| compound | symmetry | system | method | remark | volume [Å³ per atom] | lab value |
|---|---|---|---|---|---|---|
| tetragonal Co1 Ni1 Ta4 | #97 | uniaxial strain ε = +1.5% along [001] | PBEsol | - | 15.2 | - |
| rhombohedral As2 Cd1 Cs1 K2 Rb1 | #160 | - | B1WC | - | 41.2 | - |
| tetragonal Hf1 Mo2 Nb1 | #123 | - | OFR2 | - | 17.1 | - |
| cubic C3 Ge1 Si4 | #215 | - | optB88-vdW | - | 12.9 | - |
| ZrTi2O6 | Cm | at 2.5 GPa | CHGNet 0.3.0 (machine-learned potential) | - | 11.8 | - |
| monoclinic Ba1 Bi2 O4 | #12 | - | CHGNet 0.3.0 (machine-learned potential) | - | 21.0 | - |
| triclinic La3 Lu1 S4 Se1 Te1 | #1 | - | SG4 | - | 31.4 | - |
| tetragonal C1 Si1 Ti2 | #123 | - | HSE06 | - | 13.1 | - |
| monoclinic Na1 Rb1 S2 Zn1 | #15 | - | HSE06 | - | 25.8 | - |
| SiGeN2O | P1 | - | r2SCAN+D3(BJ)-ATM | - | 12.1 | - |
| orthorhombic Mg1 Pd5 | #65 | at a pressure of 3 GPa | vdW-DF-cx | - | 14.6 | - |
| AuInS2 | R-3m | -1% uniaxial strain along [0001] | PET-MAD-S 1.6+D3(BJ) (machine-learned potential) | - | 23.3 | - |
| orthorhombic Al1 N3 Sc2 | #71 | uniaxial strain ε = -0.5% along [001] | r2SCAN | - | 10.4 | - |
| PbC2N2S2 | P-1 | - | r2SCAN+rVV10 | - | 18.6 | PbC2N2S2 (C2/c): volume = 18.62 Å³/atom (diffraction) |
| hexagonal Br1 H1 I1 K1 | #186 | - | r2SCAN+D3(BJ) | - | 39.7 | - |
| Ga5AlAs4Bi2 | P3m1 | - | PBEsol | - | 25.5 | - |
| hexagonal Ba3 Mg1 O4 | #194 | - | r2SCAN | - | 18.6 | - |
| trigonal C3 Nb1 Si1 W1 | #156 | -0.8% (10-10) biaxial strain | r2SCAN | - | 12.3 | - |
| ZnN2F2 | C2/m | - | SevenNet-0+D3(BJ) (machine-learned potential) | - | 13.8 | - |
| Ir5RhSi4 | C2/m | - | r2SCAN | - | 14.0 | - |
| cubic Mg1 Ni3 S4 | #215 | - | BEEF-vdW | - | 18.0 | - |
| rhombohedral Bi1 La6 Se12 | #148 | - | MACE-MPA-0 (machine-learned potential) | - | 31.2 | - |
| orthorhombic Hg1 Mg2 S1 Te2 | #44 | - | PBEsol+D3(BJ) | - | 29.0 | - |
| Na2SnZrTe4 | P2/m | - | OFR2 | - | 29.6 | - |
| orthorhombic Ir1 Si1 Y2 | #38 | uniaxial strain ε = +2% along [001] | r2SCAN | - | 22.1 | - |
| monoclinic Ag2 Ba2 O3 | #12 | - | r2SCAN | - | 22.7 | - |
| rhombohedral Al1 Co3 Zr2 | #166 | - | PET-OMat-S (machine-learned potential) | - | 14.4 | - |
| Fe3CoSn8 | P422 | - | BEEF-vdW | - | 19.5 | - |
| tetragonal Au2 Mg1 Mn1 N2 Ni4 | #139 | - | OFR2 | not the ground state | 11.6 | - |
| tetragonal Au1 Ni5 | #123 | - | BLYP | - | 12.9 | - |
| monoclinic Bi2 S3 Sn2 Te2 | #8 | - | PBEsol | - | 29.5 | - |
| rhombohedral Ba1 I6 Rb2 Sn1 | #146 | - | r2SCAN+SOC | - | 51.4 | - |